Calculated properties

With r²SCAN, we obtain for InN [P42/mnm] (-0.5% biaxial strain in the (001) plane) a calculated smallest direct gap of 0.177 eV. In the lab, unstrained InN (wurtzite, P63mc) shows a band gap of 0.7 eV (298 K, approximate).
With revTPSS, we obtain for MgBeCd4S6 [Cm] (on the lattice of MgBeHg4S6) a calculated smallest direct gap of 1.961 eV.
With r²SCAN, we obtain for ScInN2 [P3m1] a mean electron effective mass of 0.22 m_e.
Calculations on MnCo2Ge [Fm-3m] (-3% biaxial strain in the (001) plane) with r²SCAN yield a net magnetic moment of 1.25 μB/atom. As measured, unstrained MnCo2Ge (Fm-3m) has a saturation moment per atom of 1.27 μB (low temperature compared to Tc, SQUID magnetometry).
With r2SCAN+rVV10, we obtain for MgPt4Ni2Pd2 [Imm2] a net magnetic moment of 0.32 μB/atom.
With HSE06, we obtain for K2TaBr6 [Fm-3m] a formation energy of -1.41 eV/atom.
With PBEsol, we obtain for KLaZrSnO6 [I-4] (+1% biaxial strain in the (110) plane) a volume of 13.6 Å³/atom.
With PET-OMAD-S (machine-learned potential), we obtain for Y2WMoGe2C [Cm] a volume of 17.6 Å³/atom.
Calculations on ZnTiGa2 [P4/mmm] with r²SCAN yield a density of 7.068 g/cm³, a mean distance to the nearest neighbour of 2.749 Å, a lattice constant a of 3.929 Å, a lattice constant c of 3.846 Å and a mean distance from the Zn site to its 12 nearest neighbours of 2.759 Å.
With DD-r2SCANH, we obtain for BaCuSeF [P4/nmm] (on the lattice of SrCuSeF) a calculated band gap of 2.82 eV. Experimentally, unstrained BaCuSeF (P4/nmm) has an optical gap of 3.0 eV (at about 300 K).
Calculations on MoFe3B4 [P-1] with r²SCAN yield a volume of 9.0 Å³/atom.
With MACE-MPA-0 (machine-learned potential), we obtain for Mo2NiAs [P21/m] a volume of 13.9 Å³/atom.
Calculations on tetragonal perovskite SrHfO3 (-1.5% uniaxial strain along [110]) with GLLB-SC yield a mean electron effective mass of 0.70 m_e.
Calculations on A15 Nb3Ir with r²SCAN yield a lattice constant a of 5.147 Å, a density of 11.47 g/cm³, a mean distance to the nearest neighbour of 2.649 Å, a shortest distance from Nb to its first shell of neighbours of 2.573 Å and a longest distance from Nb to its first shell of neighbours of 3.152 Å. When Nb3Ir (Pm-3n) is measured, a = 5.134 Å (diffraction) and the density is 11.52 g/cm³.
With PET-MAD-S 1.6 (machine-learned potential), we obtain for SiS2 [P6322] (remark: doubtful: it includes the strain energy of another functional's geometry) a formation energy of -0.49 eV/atom. Measurements on SiS2 (Ibam) find a formation enthalpy of -0.8658 eV/atom (298 K).
With PBEsol, we obtain for LuSbO4 [I41/a] (remark: doubtful) a hole mass (harmonic mean over directions) of 3.580 m_e.
With PBEsol, we obtain for Y4GeBiSe2 [Imma] (-1% biaxial strain in the (001) plane) a volume of 25.0 Å³/atom.
Calculations on In2Ga2SeTe3 [R3m] (-3.6% biaxial strain in the (0001) plane) with r²SCAN (remark: doubtful) yield a density of states within about 0.2 eV of the Fermi level of 0.331 states/eV per atom and an energy relative to the unstrained cell of 17.92 meV/atom.
With HSE06, we obtain for HfV2Te4 [Cm] a net magnetic moment of 0.00 μB/atom.
With MACE-MPA-0 (machine-learned potential), we obtain for Cu2In2SnSb [R3m] (on the lattice of Au2In2SnSb) a shear modulus (Hill average) of 8.93 GPa, a Young's modulus (Hill average) of 24.37 GPa, an elastic constant C11 of 40.62 GPa, an elastic constant C12 of 21.78 GPa, an elastic constant C13 of 25.96 GPa and an elastic constant C33 of 42.76 GPa.
Calculations on SrCa5Se6 [C2/m] with r²SCAN yield a hole mass (harmonic mean over directions) of 0.435 m_e.
Calculations on Pb3Sn3Se2Te4 [C2/m] with TM (remark: doubtful: it includes the strain energy of another functional's geometry) yield a formation energy of -0.39 eV/atom.
Calculations on BaPb3 [R-3m] (+0.75% uniaxial strain along [0001]) with r²SCAN yield a calculated band gap of 0.00 eV. In experiments on unstrained BaPb3 (R-3m), the band gap is 0 eV (a metal, no gap).
Calculations on CS14 [R-3m] with DD-RSH-CAM yield a calculated smallest direct gap of 4.875 eV.
With AM05, we obtain for Co7Al [Fm-3m] (+1.5% biaxial strain in the (001) plane) a calculated band gap of 0.00 eV.
Calculations on Ba2NCl [R-3m] with r²SCAN yield a mean electron effective mass of 0.57 m_e.
With SevenNet-l3i5 (machine-learned potential), we obtain for In2CoSn [P63/mmc] (remark: without LO-TO splitting) a highest zone-center phonon frequency of 137 cm-1.
Calculations on FePt3Co8 [P2/m] with PET-OMat-S (machine-learned potential) yield a shear modulus (Hill average) of 94.78 GPa, a Young's modulus (Hill average) of 230.4 GPa, a Poisson's ratio (Hill average) of 0.216, a longitudinal speed of sound in a polycrystal of 4.565 km/s, a transverse speed of sound in a polycrystal of 2.748 km/s and an elastic Debye temperature of 392.3 K.
Calculations on Cd2HgZnS4 [Pm] with MACE-MPA-0 (machine-learned potential) yield a volume of 24.8 Å³/atom.
With PBEsol, we obtain for LaIrPd [Imma] a formation energy of -0.70 eV/atom.
Calculations on a two-dimensional structure of Ge2Bi2S5 with HSE06 yield a calculated smallest direct gap of 1.219 eV.
Calculations on Ag3AuCd2O8 [P-1] (-3.6% biaxial strain in the (010) plane) with r²SCAN (remark: doubtful) yield a hole mass (harmonic mean over directions) of 2.596 m_e.